Computed values

HSE06@PBE predicts that SrH4O3 (Pmc21, No. 26) (under biaxial strain of +0.8% in the (100) plane) has a computed E_g of 6.24 eV.

PET-OMAD-S (machine-learned potential) predicts that WHfC (P3m1, No. 156) has a single-crystal elastic constant C44 of 86.95 GPa, an isotropic Poisson ratio (VRH) of 0.300, an isotropic aggregate V_P of 4.879 km s⁻¹, an isotropic aggregate V_S of 2.606 km s⁻¹ and a Θ_D (elastic) of 361.7 K.

PET-OMAD-S (machine-learned potential) gives InScGa2N4 (R3m, No. 160) an average volume per atom of 10.6 A^3/atom.

LDA predicts that Ga4SeS3 (P3m1) has a hole effective mass (harmonic mean over directions) of 0.309 m₀.

PBEsol predicts that WZ aluminium arsenide has a computed E_g of 1.61 eV. Measurements on AlAs (F-43m) find a band gap of 2.16 eV.

HSE06@PBE gives GeSiO4 (F-43m, No. 216) a computed E_g of 5.94 eV.

SevenNet-l3i5 (machine-learned potential) predicts that GaIn2AlAs4 (P-42m, No. 111) (uniaxial [001] strain of +1.6%, laterally clamped) has a strain energy per atom of 1.774 meV per atom and a uniaxial stress (tension positive) of 1.326 GPa.

r2SCAN gives a freestanding sheet of SnTiHf2S8 a CBM depth below vacuum of 5.75 eV.

PBEsol predicts that Bi2HfSrSb2 (Aem2, No. 39) (under biaxial strain of +3% in the (100) plane, other dimensions fixed) (remark: doubtful) has a strain energy per atom of 20.69 meV per atom.

revPBE gives RuIr (P4/mmm) (+2.25% shear strain between [001] and [110]) a DOS near E_F (about ±0.2 eV) of 0.960 states/eV per atom, a mean Fermi speed of 6.567 10⁵ m/s, a strain energy per atom of 5.881 meV per atom and a tangential stress of 5.885 GPa.

r2SCAN gives In2CuGeO6 (P-6m2, No. 187) (under biaxial strain of -1.2% in the (0001) plane) an average volume per atom of 11.6 A^3/atom.

PBEsol predicts that Cu6Au (R-3m, No. 166) (uniaxial [0001] strain of -1.5%, laterally clamped) has a DOS near E_F (about ±0.2 eV) of 0.300 states/eV per atom and a strain energy per atom of 2.881 meV per atom.

PBEsol gives thortveitite-type indium pyrosilicate (6 GPa) (remark: doubtful) a hole effective mass (harmonic mean over directions) of 1.944 m₀.

SevenNet-l3i5 (machine-learned potential) gives Ge3Si3N8 (C2, No. 5) an average volume per atom of 10.6 A^3/atom.

mBJ gives BiSbSe3 (Cc, No. 9) a hole effective mass (harmonic mean over directions) of 0.552 m₀.

PBE predicts that Mg2CdZn5Se8 (R3m) (on the lattice of Mg2CdZn5S8) has a m_e* of 0.13 m₀.